How well do first-principles methods describe CH3LaO7S (P43)?

Volume. In the lab it is 11.18 Å³/atom (296 K, diffraction). Calculations give 10.86 Å³/atom with r²SCAN+rVV10.